{"compound": "SiGe7", "space_group": "#25", "method": "DFT (r2SCAN)", "remark": "without LO-TO splitting", "maximum zone-center phonon frequency (no LO-TO splitting) [1/cm]": 397}
{"compound": "anatase TiO2", "space_group": "#141", "system": "+2% biaxial strain in the (001) plane", "method": "PBEsol+D3(BJ)", "remark": "without LO-TO splitting", "maximum zone-center phonon frequency (no LO-TO splitting) [1/cm]": 581, "observed": "unstrained TiO2 (anatase, I41/amd): highest zone-centre phonon 639 cm⁻¹ (powder, Raman)"}
{"compound": "hcp Ru", "space_group": "P63/mmc", "system": "+2% biaxial strain in the (0001) plane, other dimensions held", "method": "CHGNet 0.3.0 (machine-learned potential)", "remark": "without LO-TO splitting", "maximum zone-center phonon frequency (no LO-TO splitting) [1/cm]": 127}
{"compound": "ScInCu2O4", "space_group": "#164", "method": "DFT (r2SCAN)", "remark": "without LO-TO splitting", "maximum zone-center phonon frequency (no LO-TO splitting) [1/cm]": 737}
{"compound": "cuprite (Cu2O)", "method": "AM05", "remark": "without LO-TO splitting", "maximum zone-center phonon frequency (no LO-TO splitting) [1/cm]": 647, "observed": "highest zone-centre phonon 79 meV (Γ4- (Γ15-) mode)"}
{"compound": "Hg2SSe", "space_group": "P-4m2", "method": "DFT-LDA", "remark": "without LO-TO splitting", "maximum zone-center phonon frequency (no LO-TO splitting) [1/cm]": 238}
{"compound": "TlRbBr4", "space_group": "#14", "method": "DFT (PBEsol)", "remark": "without LO-TO splitting", "maximum zone-center phonon frequency (no LO-TO splitting) [1/cm]": 176}
{"compound": "C5Si9", "space_group": "R3m", "method": "PET-OMAD-S (machine-learned potential)", "remark": "without LO-TO splitting", "maximum zone-center phonon frequency (no LO-TO splitting) [1/cm]": 899}
{"compound": "Sr2HfCrO6", "space_group": "P4/mmm", "method": "PET-OMat-S (machine-learned potential)", "remark": "without LO-TO splitting", "maximum zone-center phonon frequency (no LO-TO splitting) [1/cm]": 755}
{"compound": "Ni2CuAl3", "space_group": "Pm", "method": "MACE-MPA-0 (machine-learned potential)", "remark": "without LO-TO splitting", "maximum zone-center phonon frequency (no LO-TO splitting) [1/cm]": 414}
{"compound": "Al4P3As", "space_group": "#115", "system": "+2.25% biaxial strain in the (001) plane, other dimensions held", "method": "DFT (PBE)", "remark": "without LO-TO splitting", "maximum zone-center phonon frequency (no LO-TO splitting) [1/cm]": 428}
{"compound": "c-BN", "system": "-1.5% uniaxial strain along [111]", "method": "GFN1-xTB (tight binding)", "remark": "without LO-TO splitting", "maximum zone-center phonon frequency (no LO-TO splitting) [1/cm]": 1046, "observed": "unstrained BN (zinc blende, F-43m): highest zone-centre phonon 1055 cm⁻¹ (UV Raman)"}
{"compound": "normal spinel TiMg2O4", "method": "DFT (r2SCAN)", "remark": "without LO-TO splitting", "maximum zone-center phonon frequency (no LO-TO splitting) [1/cm]": 782, "observed": "TiMg2O4 (alloy, Fd-3m): highest zone-centre phonon 728 cm⁻¹ (Raman spectroscopy)"}
{"compound": "CaAl2Si2", "space_group": "P-3m1", "system": "+3% biaxial strain in the (0001) plane", "method": "DFT (r2SCAN)", "remark": "without LO-TO splitting", "maximum zone-center phonon frequency (no LO-TO splitting) [1/cm]": 350}
{"compound": "HfTiCN", "space_group": "#123", "system": "+1.6% uniaxial strain along [001]", "method": "DFT (PBEsol)", "remark": "without LO-TO splitting", "maximum zone-center phonon frequency (no LO-TO splitting) [1/cm]": 622}
{"compound": "PtS2", "space_group": "P-3m1", "method": "PBE+D3(BJ)", "remark": "without LO-TO splitting", "maximum zone-center phonon frequency (no LO-TO splitting) [1/cm]": 333, "observed": "PtS2 (P-3m1): highest zone-centre phonon 343 cm⁻¹ (film, Raman)"}
{"compound": "tetradymite-type Sb2SeTe2", "space_group": "#166", "system": "-0.8% biaxial strain in the (0001) plane", "method": "PBE+D3(BJ)", "remark": "without LO-TO splitting", "maximum zone-center phonon frequency (no LO-TO splitting) [1/cm]": 183, "observed": "unstrained Sb2SeTe2 (rhombohedral tetradymite-type, R-3m): highest zone-centre phonon 168 cm⁻¹ (300 K, polarised micro-Raman)"}
{"compound": "Cu3Pd3CoMn", "space_group": "#25", "method": "SevenNet-l3i5 (machine-learned potential)", "remark": "without LO-TO splitting", "maximum zone-center phonon frequency (no LO-TO splitting) [1/cm]": 223}
{"compound": "ZnTe", "space_group": "#186", "method": "Stillinger-Weber (force field)", "remark": "without LO-TO splitting", "maximum zone-center phonon frequency (no LO-TO splitting) [1/cm]": 280, "observed": "ZnTe (zinc blende, F-43m): highest zone-centre phonon 177 cm⁻¹ (single crystal, 300 K, off-resonance Raman)"}
{"compound": "ScZnInO4", "space_group": "R3m", "system": "-2.4% uniaxial strain along [11-20]", "method": "DFT (PBEsol)", "remark": "without LO-TO splitting", "maximum zone-center phonon frequency (no LO-TO splitting) [1/cm]": 645}
{"compound": "BSb", "system": "nanosheet", "method": "DFT (r2SCAN)", "remark": "without LO-TO splitting", "maximum zone-center phonon frequency (no LO-TO splitting) [1/cm]": 721}
{"compound": "Ni4GeSi3", "space_group": "#4", "method": "SevenNet-l3i5 (machine-learned potential)", "remark": "without LO-TO splitting", "maximum zone-center phonon frequency (no LO-TO splitting) [1/cm]": 373}
{"compound": "Be2MgN2", "space_group": "#164", "method": "DFT (r2SCAN)", "remark": "without LO-TO splitting", "maximum zone-center phonon frequency (no LO-TO splitting) [1/cm]": 813}
{"compound": "KMgAs", "space_group": "P4/nmm", "method": "PBEsol+D3(BJ)", "remark": "without LO-TO splitting", "maximum zone-center phonon frequency (no LO-TO splitting) [1/cm]": 317}